Computed values

formula & theory & calculated largest eigenvalue gap in the neighborhood of the Fermi level [eV] & calculated energy gap between occupied and unoccupied states [eV] & lab value \\
\hline
clausthalite (lead(II) selenide) & DSH & 0.638 & 0.638 & band gap 0.27 eV (powder, diffuse reflectance) \\